Computed values

- ZrB2, thin film exposing the (10-11) face, about 13 Å thick: PBEsol lattice constant a 3.155 Å, unit-cell edge length b 8.890 Å, average nearest-neighbour interatomic distance 2.021 Å, thickness between the outermost atoms 11.21 Å
- ZrMnCu2S4 (space group Fmm2), zinc substituting for copper (ZnCu), 1 in 8: PBEsol lattice constant a 7.616 Å, unit-cell edge length b 7.611 Å, cell parameter along the c axis 10.76 Å, avg. dopant–NN distance (4 neighbors) 2.324 Å, volume change per atom 0.424 %
- orthorhombic ZnSiN2, antimony substituting for nitrogen (SbN) (site 2 of 2), 1 in 16: HSE06 lattice constant a 5.421 Å, unit-cell edge length b 6.410 Å, cell parameter along the c axis 5.108 Å, avg. dopant–NN distance (2 neighbors) 2.338 Å, volume change per atom 7.722 %
- HCuOF (space group P21/c): HSE06 lattice constant a 5.084 Å, unit-cell edge length b 6.430 Å, cell parameter along the c axis 5.333 Å
- Mo5Nb2Ti (space group I4/mmm): r2SCAN lattice constant a 6.368 Å, cell parameter along the c axis 6.368 Å
- MnAl (space group Pm-3m), Li substituting for Al, 1 in 16: PBEsol lattice constant a 2.915 Å, avg. dopant–NN distance (8 neighbors) 2.510 Å, volume change per atom 0.153 %
- HfMoO4 (space group I41/amd): r2SCAN lattice constant a 4.994 Å, cell parameter along the c axis 9.993 Å
- Mo5B2P (space group Fmmm), C substituting for B, 1 in 8: r2SCAN lattice constant a 8.486 Å, unit-cell edge length b 8.432 Å, cell parameter along the c axis 11.02 Å, average distance from the dopant site to its nearest neighbor 2.295 Å, volume change per atom -0.363 %
- Zr6BI12 (space group R-3), Pb substituting for Zr, 1 in 12: r2SCAN lattice constant a 15.09 Å, cell parameter along the c axis 10.35 Å, average distance from the dopant site to its nearest neighbor 2.438 Å, volume change per atom 3.979 %
- Al3Ga5N4P4 (space group R3m), carbon substituting for nitrogen (CN) (site 2 of 4), 1 in 12: r2SCAN lattice constant a 3.496 Å, cell parameter along the c axis 70.25 Å, avg. dopant–NN distance (4 neighbors) 2.040 Å, volume change per atom 0.312 %
- Ga3Co4V, thin film exposing the (100) face, about 8 Å thick ({110} on the underlying cubic axes): PBEsol lattice constant a 4.019 Å, unit-cell edge length b 11.37 Å, average nearest-neighbour interatomic distance 2.369 Å, thickness between the outermost atoms 6.562 Å
- Ge2As2Te5 (space group P-3m1), antimony substituting for germanium (SbGe), 25% Sb: r2SCAN+rVV10 lattice constant a 4.178 Å, cell parameter along the c axis 16.70 Å, avg. dopant–NN distance (6 neighbors) 3.054 Å, volume change per atom 2.415 %
- SnSi4C2Ge3 (space group Cm), bismuth substituting for silicon (BiSi) (next to 2 C), 1 in 12: r2SCAN lattice constant a 6.456 Å, unit-cell edge length b 18.46 Å, cell parameter along the c axis 3.700 Å, avg. dopant–NN distance (2 neighbors) 2.576 Å, volume change per atom 4.437 %
- ZnS (space group P3m1): r2SCAN lattice constant a 3.808 Å, cell parameter along the c axis 24.94 Å
- Ag4CuIn (space group P4/mmm), Mg substituting for Ag (13-fold site), 1 in 16: r2SCAN lattice constant a 3.003 Å, cell parameter along the c axis 11.48 Å, avg. dopant–NN distance (13 neighbors) 2.894 Å, volume change per atom 0.289 %
- Sr2InReO6 (space group P21/c): HSE06 lattice constant a 5.685 Å, unit-cell edge length b 5.763 Å, cell parameter along the c axis 9.802 Å, density 7.232 g/cm³, average nearest-neighbour interatomic distance 2.084 Å, angle between the a and c axes of the conventional cell 125.1 deg; vs measured: a = 5.705, b = 5.706 Å (295 K, neutron powder diffraction, on the paper's own axes)
- Cu2AgAu (space group Pmmm): r2SCAN lattice constant a 2.780 Å, unit-cell edge length b 3.672 Å, cell parameter along the c axis 5.669 Å, density 12.39 g/cm³, average nearest-neighbour interatomic distance 2.702 Å, shortest interatomic distance 2.700 Å
- RhNiF6 (space group R-3), oxygen substituting for fluorine (OF), 4.17% O: HSE06 lattice constant a 5.061 Å, cell parameter along the c axis 13.49 Å, avg. dopant–NN distance (2 neighbors) 1.880 Å, volume change per atom -0.377 %
- Mn2Ni5Ge (space group Pbam), Zn substituting for Ni (site 3 of 3), 1 in 20: r2SCAN lattice constant a 5.033 Å, unit-cell edge length b 10.01 Å, cell parameter along the c axis 3.736 Å, avg. dopant–NN distance (12 neighbors) 2.584 Å, volume change per atom 1.196 %
- Al3InPAs3 (space group Pmm2), magnesium substituting for aluminum (MgAl) (site 3 of 3), 1 in 12: r2SCAN lattice constant a 4.050 Å, unit-cell edge length b 4.062 Å, cell parameter along the c axis 11.55 Å, avg. dopant–NN distance (4 neighbors) 2.540 Å, volume change per atom 1.030 %
- BiInAg4 (space group F-43m), magnesium substituting for indium (MgIn), 1 in 4: r2SCAN lattice constant a 7.938 Å, avg. dopant–NN distance (16 neighbors) 3.298 Å, volume change per atom -0.673 %
- GaIn3Mg4Ba2 (space group C222), gold substituting for indium (AuIn) (4-fold site), 1 in 9: PBEsol lattice constant a 7.063 Å, unit-cell edge length b 6.802 Å, cell parameter along the c axis 11.59 Å, avg. dopant–NN distance (4 neighbors) 2.699 Å, volume change per atom -1.239 %
- BiInK2Br6 (space group R3): r2SCAN lattice constant a 8.067 Å, cell parameter along the c axis 20.81 Å
- β-AuTi3 (space group Pm-3n), hafnium substituting for gold (HfAu), 1 in 8: r2SCAN lattice constant a 5.108 Å, avg. dopant–NN distance (12 neighbors) 2.896 Å, volume change per atom 1.415 %